Simulation summary

* MnFe3Co3 (Fmm2), -1.2% uniaxial strain along [010]: MEAM (force field) cell volume per atom 11.5 Å³ per atom
* RuNiAl2 (#123): HSE12 cell volume per atom 12.5 Å³ per atom
* LaAu2O4 (#88): SevenNet-l3i5 (machine-learned potential) cell volume per atom 14.4 Å³ per atom
* Au (Fm-3m): r2SCAN meta-GGA cell volume per atom 17.6 Å³ per atom; vs experiment: volume = 16.96 Å³/atom (diffraction)
* MoPd8 (#139), -0.75% biaxial strain in the (001) plane: r2SCAN meta-GGA cell volume per atom 14.8 Å³ per atom
* PtCuPS2 (#36): r2SCAN meta-GGA cell volume per atom 16.6 Å³ per atom
* NiZnAs (#31): PET-OMat-S (machine-learned potential) cell volume per atom 15.0 Å³ per atom
* CdHgSe2 (R-3m): PET-OMAD-S (machine-learned potential) cell volume per atom 22.6 Å³ per atom
* Ru9Ni (#187): DFT (PBEsol) cell volume per atom 13.1 Å³ per atom
* MnRu4Pb3 (I4/mmm), +0.8% biaxial strain in the (001) plane: r2SCAN meta-GGA cell volume per atom 17.1 Å³ per atom
* Pd8AuGe2 (#12), +3% biaxial strain in the (001) plane: DFT (PBEsol) cell volume per atom 15.3 Å³ per atom
* Ga2YB2N5 (#160): r2SCAN meta-GGA cell volume per atom 10.3 Å³ per atom
* Co4Rh5Zn (#123): DFT (PBEsol) cell volume per atom 12.3 Å³ per atom
* ordered InGaTe1.5Se1.5 (#8): rev-vdW-DF2 cell volume per atom 29.1 Å³ per atom
* ScZn3AlO6 (#160), at 1.5 GPa: rigid-ion Morse (force field) cell volume per atom 10.9 Å³ per atom
* MgLi2GeS4 (#121): MACE-MPA-0 (machine-learned potential) cell volume per atom 21.1 Å³ per atom